Calculated properties

Fr3NaBrCl3 in Amm2 | PET-MAD-S 1.6 (machine-learned potential) (remark: without LO-TO splitting) | highest-frequency Γ mode without LO–TO splitting: 148 cm-1
calcium fluorosilicate (CaSiF6) in R-3, No. 148 | PET-MAD-S 1.6 (machine-learned potential) | mean atomic volume: 13.4 Å³/atom
Cr2AlInSe6 in Cm, No. 8, ferromagnetic configuration | r2SCAN+rVV10 | computed E_g: 0.55 eV
NaBiSn2O6 in C2/m, No. 12 | ωB97X | computed E_g: 7.82 eV
HfZrSe3Te in Pm | rev-vdW-DF2 | heat of formation: -1.23 eV atom⁻¹
ScBiO4 in Cmmm, No. 65, at 6 GPa | DFT (PBEsol) | mean atomic volume: 12.4 Å³/atom
Ba2Ni2Pd2Sb3 in I-4m2 | DFT (PBEsol) | electronic density of states near the Fermi level (within about 0.2 eV): 0.588 states/eV per atom | Hill-averaged shear modulus G_H: 28.60 GPa | E_VRH: 76.24 GPa | elastic modulus C11: 117.1 GPa | elastic modulus C12: 47.03 GPa | elastic modulus C13: 58.44 GPa
indium(III) chloride (InCl3), two-dimensional (2D) nanosheet | HLE17 | ionization potential: 10.05 eV
Cs2AuSb in Cmcm, No. 63 | HSE06 hybrid DFT (remark: doubtful: it includes the strain energy of another functional's geometry) | heat of formation: -0.56 eV atom⁻¹
K2CdTiO4 in I-4, No. 82 | DD-RSH-CAM | computed E_g: 6.39 eV
niobium diboride (NbB2) in P6/mmm, No. 191, constrained to the CrB2 lattice | MACE-MPA-0 (machine-learned potential) | minimum optical phonon frequency ω_min at the Γ point (imaginary modes negative): 552.9 cm-1
lead(II,IV) oxide (Pb3O4) in Pbam, No. 55, uniaxial [100] strain of +1% | PET-MAD-S 1.6 (machine-learned potential) | mean atomic volume: 17.1 Å³/atom; vs lab value: unstrained Pb3O4 (P42/mbc): volume = 18.20 Å³/atom (293 K, diffraction)